DFT results

formula & symmetry & experiment & theory & magnetization M [μ_B/atom] \\
\hline
MgAm2VO6 & C2/m & - & r²SCAN+U & 1.3 \\
Rb$_{2}$FeTe$_{3}$O$_{12}$ & #166 & - & r2SCAN & 0.0 \\
YCo$_{3}$H$_{2}$ & #166 & - & r2SCAN & 0.6 \\
C$_{8}$H$_{6}$Br$_{2}$Cl$_{2}$CuN$_{4}$ & #14 & - & r²SCAN+rVV10 & 0.0 \\
CrPd$_{9}$Ga$_{2}$ & #123 & - & r2SCAN & 0.0 \\
Hf$_{2}$VGe$_{2}$ & #127 & - & r2SCAN & 0.0 \\
RbCaPuBr$_{6}$ & #163 & - & r²SCAN+U & 0.6 \\
K$_{2}$AgVCl$_{6}$ & #87 & - & r²SCAN+U+rVV10 & 0.0 \\
CaLaCo & Cmcm & - & r2SCAN & 0.0 \\
Ca2AlCrO5 & Ima2 & - & r²SCAN+U & 0.0 \\
CoMn$_{4}$O$_{8}$ & #166 & - & r²SCAN+U & 0.8 \\
EuZn2Ge2 & P4/nmm & EuZn2Ge2 (I4/mmm): saturation moment per atom 1.32 μB (powder, in a saturating field, 2 K, magnetization at 5.5 T) & r2SCAN & 0.0 \\
CuMnPtO6 & C2/c & - & r²SCAN+U & 0.0 \\
CoAu$_{2}$(CN)$_{8}$·8H$_{2}$O & #2 & - & r²SCAN+rVV10 & 0.1 \\
Mn$_{3}$(AsO$_{4}$)$_{2}$ & #14 & - & r²SCAN+U & 0.0 \\
RbMgUTe$_{3}$ & #11 & - & r²SCAN+rVV10 & 0.5 \\